DFT results

germanium monoselenide, nanosheet | r2SCAN | CBM depth below vacuum 3.3 eV
rhombohedral perovskite potassium niobium oxide | SevenNet-l3i5+D3(BJ) (machine-learned potential) | formation energy -2.5 eV atom⁻¹; vs observed: KNbO3 (orthorhombic perovskite, Amm2): formation enthalpy -1336 kJ/mol (powder, 298 K, oxide melt solution calorimetry with thermochemical cycle)
ordered In0.5Al0.5Te in R-3m, rhombohedral, [11-20] axis strained uniaxially by -2.4% | PBEsol | volume 28 Å³/atom
HfSeS, nanosheet | HSE06@PBE | theoretical electronic band gap 1.5 eV
MnPtNi2 in Pmm2, +1% biaxial strain in the (001) plane | PBEsol | d_max from Mn to its first coordination shell 2.727 Å | relative change in the (001) interplanar spacing -0.925 %
ordered ZnTe0.75S0.25 in Cm, monoclinic, [010] axis strained uniaxially by +2% | HSE06@PBE | theoretical electronic band gap 1.4 eV
ordered Mg0.5Zn0.5SnO2 in Pmmm, orthorhombic | r²SCAN+rVV10 (remark: doubtful: it includes the strain energy of another functional's geometry) | formation energy -1.3 eV atom⁻¹
MnBi2S2Te2, nanosheet | PBEsol (remark: doubtful) | ionisation energy 4.4 eV
YCd4PO4 in P4/mmm, tetragonal | LDA | second-order elastic constant C33 167.1 GPa | second-order elastic constant C44 30.88 GPa
TiNb2CN2 in I4mm | vdW-DF-cx | electronic DOS in a window of about ±0.2 eV centered on the Fermi energy 0.406 states/eV per atom
cesium hexachlorotellurate in Fm-3m, cubic, P = 1 GPa | PBEsol | volume 29 Å³/atom; vs observed: Cs2TeCl6 (Fm-3m) at ambient pressure: volume 31.65 Å³/atom (diffraction)
ordered Cd0.4Zn0.6S0.8Se0.2 in R3m, rhombohedral | Stillinger-Weber (force field) (remark: without LO-TO splitting) | highest phonon wavenumber at q = 0 (without LO–TO splitting) 451 cm-1
ordered In1.5Ga0.5S3 in R3, rhombohedral | r2SCAN | cell length a 6.491 Å | unit-cell parameter c 17.45 Å | density ρ 4.745 g cm⁻³ | mean nearest-neighbour (NN) spacing 2.501 Å | shortest In nearest-neighbour distance 2.548 Å | d_max from In to its first coordination shell 2.739 Å
Sc2ZnSe4 in Fd-3m | PBE | formation energy -1.4 eV atom⁻¹
Mg2Ag3In3 in P-6m2, +1.2% biaxial strain in the (0001) plane | LDA | volume 19 Å³/atom
BaFeHfO4 in I4mm, tetragonal | LDA | electronic DOS in a window of about ±0.2 eV centered on the Fermi energy 0.320 states/eV per atom | spin polarization around the Fermi energy -69.39 % | maximum local spin moment 2.224 μB